DFT results

Formula & Space group & System & Functional & Remark & Result & observed \\
\hline
cotunnite-type ZrO2 & Pnma & - & r²SCANh & - & net spin moment 0.00 μB/atom & - \\
Na$_{3}$BeCl$_{5}$ & Fm$\bar{3}$m, #225 & - & r²SCAN+rVV10 & - & theoretical band gap E$_{g}$ 4.79 eV & - \\
LiCeNi & Pnma & - & r2SCAN & - & E$_{form}$ -0.09 eV/atom & - \\
zirconium nitride iodide (ZrNI) & Pmmn, #59 & - & PBE & - & average volume per atom 27.4 Å3/atom & - \\
NaMgCl$_{3}$ & R$\bar{3}$, #148 & - & r²SCAN0 & - & average volume per atom 22.6 Å3/atom & - \\
LiSr5Si2Bi & Pnma & - & r2SCAN & - & net spin moment 0.00 μB/atom & - \\
CsLaF$_{4}$ & P4/mmm, #123 & - & r²SCANh & - & average volume per atom 19.6 Å3/atom & - \\
Mn3Fe8SiS16 & P-4m2 & - & r2SCAN & - & net spin moment 0.82 μB/atom & - \\
Ac$_{2}$C$_{2}$Te & C2/m, #12 & - & r2SCAN & - & density 7.66 g/cm^3; atomisation energy per atom 5.84 eV/atom; DOS(E$_{F}$) 0.35 per eV per atom & - \\
Sr$_{3}$Fe$_{2}$O$_{5}$Cl$_{2}$ & I4/mmm, #139 & - & r2SCAN & - & E$_{form}$ -2.54 eV/atom & - \\
La2LuMnO6 & P21/c & - & PBE & - & density 7.33 g/cm^3; decomposition energy (negative if stable) 65 meV per atom; atomisation energy per atom 6.51 eV/atom & - \\
Y$_{2}$Fe$_{5}$Ni$_{3}$B$_{2}$ & P6mm, #183 & - & r2SCAN & - & maximum magnetic moment on an individual atom 2.93 μ_B; saturation magnetic polarisation J$_{s}$ 0.00 T; magnitude of the spin polarisation of the Fermi-level density of states 0.0 %; energy by which FM order is favored over the best competing order -12 meV per magnetic atom & - \\
MnFeSe2 & Pna21 & - & r²SCAN+rVV10 & - & density 4.78 g/cm^3; decomposition energy (negative if stable) 84 meV per atom; atomisation energy per atom 4.02 eV/atom & - \\
NaCrSe$_{2}$ & R$\bar{3}$m, #166 & - & r²SCAN+rVV10 & the magnetic order is undecided & maximum magnetic moment on an individual atom 2.96 μ_B; saturation magnetic polarisation J$_{s}$ 0.43 T; energy by which FM order is favored over the best competing order 0.0 meV per magnetic atom & ordered moment 2.36 μB (for Cr, powder neutron diffraction), saturation moment per atom 0.75 μB (single crystal, in a saturating field, 2 K, SQUID magnetometry) \\
HgGaI3Br & P-1 & - & optB86b-vdW & - & average volume per atom 36.5 Å3/atom & - \\
silver(I) selenide (Ag$_{2}$Se) & Cmcm, #63 & - & r²SCAN+rVV10 & - & average volume per atom 20.4 Å3/atom & Ag2Se (P212121): volume 19.80 Å³/atom (diffraction) \\
CsCaAs & P4/nmm, #129 & - & derived from G0W0 with the Bethe-Salpeter equation (from r²SCAN) & - & theoretical distance of the optical gap E$_{opt}$ from 3.1 eV 0.88 eV & - \\
iron(III) oxide (Fe$_{2}$O$_{3}$) & Imma, #74 & - & HSE06 & - & density 4.85 g/cm^3 & Fe2O3 (rhombohedral, R-3c): density 5.2749 g/cm³ (300 K) \\
Rb2BeHfO4 & I-4 & - & G0W0 with spin-orbit coupling & - & theoretical band gap E$_{g}$ 6.18 eV & - \\
CsMn$_{2}$PO & Cmcm, #63 & - & r²SCAN+rVV10 & - & density 4.40 g/cm^3; decomposition energy (negative if stable) 86 meV per atom; atomisation energy per atom 3.98 eV/atom & - \\
Li2PdI4 & I4/m & - & r²SCAN+rVV10 & - & E$_{form}$ -0.82 eV/atom & - \\
MnThNb$_{2}$O$_{8}$ & C2, #5 & - & r²SCAN+U & - & net spin moment 0.00 μB/atom & - \\
HfFeRu4Ge2 & I41/amd & double counting: fixed, kelvin: 600 & PBEsol+DMFT at 600 K with a fixed double counting & - & magnetic-ion PDOS normalized to the total DOS at the poorer DMFT gap edge (0 when the gap is absent or determined by a wide band) 0.0 % & - \\
Cs$_{2}$HgTe$_{2}$ & Ibam, #72 & - & PBE & - & average volume per atom 53.4 Å3/atom & - \\